DFT results

Task: estimate the PBE+D3 result for BrSSb (space group #62).
Answer: cell parameter a 8.203 angstrom, b lattice parameter 3.934 angstrom and c 9.711 angstrom
Experimentally, it has a = 8.178, b = 3.934, c = 9.7 Å (diffraction, on the paper's own axes).

Task: estimate the AM05 result for epsilon-FeSi (space group #198).
Answer: shear modulus (isotropic average) 158 GPa, orientation-averaged Young's modulus 389 GPa, isotropic transverse contraction ratio 0.235, second-order elastic constant C11 436 GPa, second-order elastic constant C12 149 GPa and second-order elastic constant C13 149 GPa
In experiments on it, the shear modulus is 116.5 GPa (ultrasonic interferometry with synchrotron X-rays), the Young's modulus is 310 GPa, the C11 is 346.3 GPa (single crystal, 6.5 K, ultrasonic pulse-echo) and the C12 is 113 GPa (single crystal, 300 K).

Q: What does r2SCAN+rVV10 give for Ag3VO4 (space group C2/c)?
A: The volume is 14 Å3/atom.
Experiment gives it a volume of 14.55 Å³/atom (153 K, diffraction).

Task: estimate the rev-vdW-DF2 result for CoTiO3 (space group R-3) (remark: without LO-TO splitting).
Answer: maximum zone-center phonon frequency (no LO-TO splitting) 645 cm⁻¹
When it is measured, the highest zone-centre phonon is 693 cm⁻¹ (ilmenite, single crystal, 300 K, polarized Raman scattering).

Q: What does r2SCAN+D3 give for Aurivillius-phase Bi2Nb2O9Sr (space group #36)?
A: The volume is 14 Å3/atom.
As measured, Bi2Nb2O9Sr (Cmc21) has a volume of 13.53 Å³/atom (diffraction).

Q: What does r2SCAN+D3 give for CrP4 (space group #15) (remark: in its own antiferromagnetic order)?
A: The magnetic moment is 0.0 μ_B/atom.

Task: estimate the BLYP result for thortveitite-type Mn2O7P2.
Answer: ε(0) 16
Experimentally, it has a static permittivity of 7.34 (ceramic, microwave frequency).

Q: What does r2SCANh give for perovskite F3MnNa?
A: The formation energy is -3.0 eV atom⁻¹.

Q: What does r2SCAN meta-GGA give for ClO12P3Pb5 (space group #176)?
A: The formation energy is -2.0 eV atom⁻¹.

Q: What does MS2 give for AlB2-type B2Sc?
A: The shear modulus (isotropic average) is 211 GPa, the orientation-averaged Young's modulus is 468 GPa, the isotropic transverse contraction ratio is 0.111, the second-order elastic constant C11 is 537 GPa, the second-order elastic constant C12 is 49.3 GPa and the second-order elastic constant C13 is 63.8 GPa.
When B2Sc (P6/mmm) is measured, the Young's modulus is 480 GPa (experiment quoted from Levchenko et al.).

Q: What does HSEsol give for BaO11V6 (space group #194)?
A: The calculated minimum direct band gap is 1.52 eV.

Q: What does SCAN give for BiCdClO2 (space group #11)?
A: The cell parameter a is 6.097 angstrom, the b lattice parameter is 4.154 angstrom, the c is 7.585 angstrom and the crystallographic angle β is 100.83 degrees.
As measured, it has a = 7.588, b = 4.14, c = 6.059 Å (293 K, powder X-ray diffraction, on the paper's own axes).